Crystal, Symmetry, System, Functional, Remark, Result, measured
NbWN₂Br₂, P6̄m2, -, DFT-PBEsol, -, crystallographic density Dx 8.488 g cm⁻³; mean nearest-neighbor separation 2.367 Å; unit-cell parameter a 3.108 Å; c lattice constant 10.86 Å; ⟨d⟩ from the W site to its 6 NNs 2.625 Å, -
Cd₄Pd₃AuPb₄, C222, -, DFT (r2SCAN), doubtful: it includes the strain energy of another functional's geometry, E_f -0.20 eV atom⁻¹, -
rhombohedral LaAlO3, R-3c, -, TPSS, -, me* 0.65 mₑ, -
PtCu₃Al₆, Pm, uniaxial strain ∥ [001]: +1%, DFT (LDA), -, mean density of states in a window of roughly ±0.2 eV centred on EF 0.272 states/eV per atom, -
LaLuO2S, P3m1, +0.75% biaxial strain in the (0001) plane, DFT-PBE, -, unit-cell parameter a 3.994 Å; crystallographic density Dx 5.692 g cm⁻³; mean nearest-neighbor separation 2.244 Å; first-shell O bond distance (max.) 2.370 Å; ε⊥ (normal to the (0001) plane) -0.955 %, -
RbOs2C6, Fd-3m, -, DFT-PBEsol, -, cell volume per atom 19.1 Å3/atom, -
4H-germanium, P6₃/mmc, +2.25% biaxial strain parallel to (101̄0), GFN1-xTB (tight binding), -, calculated band gap 0.00 eV, -
α-cristobalite silica, P4₁2₁2, +2% biaxial strain parallel to (110), non-SCC DFTB (tight binding), -, cell volume per atom 14.1 Å3/atom, "unstrained SiO2 (P41212): volume 14.11 Å³/atom (10 K, diffraction)"
alpha-germanium selenide, -, -, rVV10, -, unit-cell parameter a 11.26 Å; lattice parameter b 3.947 Å; c lattice constant 4.491 Å; crystallographic density Dx 5.045 g cm⁻³; mean nearest-neighbor separation 2.618 Å, "a = 10.842, b = 3.839, c = 4.395 Å (295 K, powder XRD, on the paper's own axes), density 5.6 g/cm³"
Na₃Cr₄Co₅O₁₆, P1, -, DFT (r2SCAN), -, largest local spin magnetic moment μ_spin 2.850 μ_B, -
ZnGa₂S₄ (zinc thiogallate), P4̄2m, -, PET-OMAD-S+D3(BJ) (machine-learned potential), -, energy relative to the I4̄ phase 4.22 meV/atom, -
Ru₃RhCo₂Al₆, Cm, -3.6% biaxial strain parallel to (001), TPSS, -, "strain energy 50.78 meV/atom; average in-plane normal stress (+ tensile, − compressive) -18.71 GPa", -